DFT results

PBE0@PBE predicts that InGa3S4 (space group P3m1) has a theoretical lowest direct band-gap energy E_dir of 2.822 eV.

HSE06+D3(BJ) predicts that cuprite (Cu2O) (-0.75% isotropic strain within the (001) plane) has a theoretical lowest direct band-gap energy E_dir of 2.043 eV. In the lab, unstrained Cu2O (Pn-3m) shows a band gap of 2.0 eV (bulk).

DFT-HSE06 gives NaLiSb2Se4 (space group Pmm2, orthorhombic) (uniaxial strain ε = +1% along [001]) a theoretical lowest direct band-gap energy E_dir of 0.549 eV.

optB88-vdW predicts that HfZrSe4 (space group P-3m1) has a theoretical lowest direct band-gap energy E_dir of 1.110 eV.

optB86b-vdW predicts that InAlS3 (space group R3c, rhombohedral) (+2% isotropic strain within the (0001) plane) has a theoretical lowest direct band-gap energy E_dir of 1.601 eV.

DFT-PBE gives CaO a theoretical lowest direct band-gap energy E_dir of 4.019 eV. Measurements on CaO (Fm-3m) find a smallest direct gap of 6.88 eV (NaCl type, single crystal, 2 K, direct gap at X point).

HSE03 gives a sheet of HfZrP2ICl a theoretical lowest direct band-gap energy E_dir of 1.674 eV.

DFT-HSE06 predicts that Ga3Al2PAs4 (space group R3m, rhombohedral) (uniaxial strain ε = +2% along [0001]) has a theoretical lowest direct band-gap energy E_dir of 1.583 eV.

GW (G0W0@PBE) predicts that SnO2 (space group P42/nmc) has a theoretical lowest direct band-gap energy E_dir of 1.935 eV. As measured, SnO2 (P42/mnm) has a band gap of 3.7 eV (n-type).

DFT-PBEsol gives 6H-ZnS (space group P63mc, hexagonal) (input structure: variant 2 in space group P63mc) a theoretical lowest direct band-gap energy E_dir of 2.107 eV. In the lab, it shows a band gap of 3.84 eV (6H).

HSE06@PBE predicts that GaAl2BN4 (space group Pm, monoclinic) (P = 3 GPa) has a theoretical lowest direct band-gap energy E_dir of 4.617 eV.

DFT-PBE gives AlI3O9 (space group P63, hexagonal) a theoretical lowest direct band-gap energy E_dir of 3.408 eV.

DFT (LDA) gives HfPdS4 (space group P2/m, monoclinic) (remark: doubtful: the gap is so narrow that the bands may be crossed or inverted) a theoretical lowest direct band-gap energy E_dir of 0.426 eV.

GW (G0W0@PBE) predicts that BN (space group F-43m) (-1.2% uniaxial strain along [110]) has a theoretical lowest direct band-gap energy E_dir of 10.76 eV. Measurements on BN (hexagonal (layered), P63/mmc) find a smallest direct gap of 6.42 eV (film, 300 K, photocurrent excitation spectroscopy).

GW (G0W0@PBE) gives Zn2SnSiO6 (space group R3) a theoretical lowest direct band-gap energy E_dir of 4.419 eV.

PBE0@PBE predicts that alpha-AgSbS2 (space group C2/c, monoclinic) (uniaxial strain ε = +0.75% along [001]) has a theoretical lowest direct band-gap energy E_dir of 2.981 eV. Measurements on unstrained AgSbS2 (miargyrite, C2/c) find a band gap of 1.7 eV.

DFT-HSE06 predicts that NaBiTi2O6 (space group P4mm, tetragonal) has a theoretical lowest direct band-gap energy E_dir of 4.062 eV. In experiments on Na0.5Bi0.5TiO3 (alloy, R3c), the optical gap is 3.03 eV (ceramic, direct-gap Tauc plot, UV-visible Tauc plot).

DFT-PBE predicts that ordered Cd0.5Zn0.5Te (space group P3m1, trigonal) (+1.5% isotropic strain within the (0001) plane) has a theoretical lowest direct band-gap energy E_dir of 0.606 eV.

DFT-HSE06 predicts that 27R-SiC (space group R3m, rhombohedral) (uniaxial strain ε = +3% along [0001]) has a theoretical lowest direct band-gap energy E_dir of 4.157 eV. Experiment gives unstrained SiC (3C, F-43m) a smallest direct gap of 6.0 eV (298 K).

DFT-PBE predicts that PbSb2O6 (space group P-31m, trigonal) (+1.5% biaxial strain in (11-20), no Poisson relaxation) has a theoretical lowest direct band-gap energy E_dir of 2.384 eV.

HSE06@PBE predicts that alpha-quartz SiO2 (space group P3221) (at 3 GPa) has a theoretical lowest direct band-gap energy E_dir of 8.313 eV. Experiment gives SiO2 (P42/mnm) at ambient pressure an optical gap of 8.75 eV (single crystal, 290 K, optical absorption threshold).

HSE06@PBE predicts that Li2PbMgP2O8 (space group P-3) (+1.6% uniaxial strain along [11-20]) has a theoretical lowest direct band-gap energy E_dir of 6.385 eV.

DFT-r2SCAN gives WZ InP a theoretical lowest direct band-gap energy E_dir of 1.109 eV. When InP (P63mc) is measured, the band gap is 1.42 eV (nanostructure, 300 K, photoluminescence).

DFT (LDA) gives wurtzite CdS (space group P63mc) a theoretical lowest direct band-gap energy E_dir of 0.817 eV. Experimentally, it has a band gap of 2.42 eV (bulk).

DFT (LDA) predicts that TaMo2ReS8 (space group Pmm2, orthorhombic) has a theoretical lowest direct band-gap energy E_dir of 1.411 eV.

r²SCAN+rVV10 gives SiC3 (space group Pmm2) a theoretical lowest direct band-gap energy E_dir of 1.268 eV.

DFT-PBEsol gives trirutile-type Li2TiF6 (-3% isotropic strain within the (001) plane) a theoretical lowest direct band-gap energy E_dir of 4.601 eV.

B3LYP predicts that GaAlN2 (space group P3m1) (+3% biaxial strain in the (0001) plane) has a theoretical lowest direct band-gap energy E_dir of 4.192 eV.

HSE06@PBE predicts that hexagonal YAlO3 has a theoretical lowest direct band-gap energy E_dir of 5.766 eV.

GW (G0W0@PBE) gives Pb2AlNbO6 (space group P4/mmm, tetragonal) a theoretical lowest direct band-gap energy E_dir of 2.221 eV.

DFT (LDA) gives a sheet of GeSb2Se2Te2 (in-plane uniaxial ε = +2%, ⊥ shortest lattice translation) a theoretical lowest direct band-gap energy E_dir of 0.405 eV.

DFT-PBE gives Na2VNO6 (space group R32) a theoretical lowest direct band-gap energy E_dir of 2.138 eV.